DFT results

caesium iodide (space group Fm-3m, cubic) (under biaxial strain of -3% in the (001) plane) was studied in LAK, where its volume equals 55 Å³ per atom. Experiment gives unstrained CsI (Pm-3m) a volume of 47.62 Å³/atom (diffraction).
SrHfO3 (space group Imma) (+3% biaxial strain in the (001) plane) was studied in PET-MAD-S 1.6 (machine-learned potential), where its volume equals 14 Å³ per atom.
ordered InTe0.25Se0.5S0.25 (space group P3m1, trigonal) (P3m1 atomic arrangement with 0% mixed pairs) was studied in PBE+D3(BJ), where its volume equals 30 Å³ per atom.
Within r2SCAN+rVV10, ScBN2 (space group Pmm2, orthorhombic) is found to have a volume of 10 Å³ per atom.
Within rigid-ion Morse (force field), Ba3ZrSn2O9 (space group P4/mmm, tetragonal) (under 8 GPa) is found to have a volume of 14 Å³ per atom.
GeSc2Te4 (space group Cmme, orthorhombic) was studied in PBEsol, where its volume equals 28 Å³ per atom.
KYIn2Sb2 (space group Pmm2, orthorhombic) (under 3 GPa) was studied in PBE, where its volume equals 27 Å³ per atom.
Within PET-OMAD-S (machine-learned potential), purple plague (gold dialuminide) (space group Fm-3m, cubic) is found to have a volume of 18 Å³ per atom. In experiments on it, the volume is 18.00 Å³/atom (diffraction).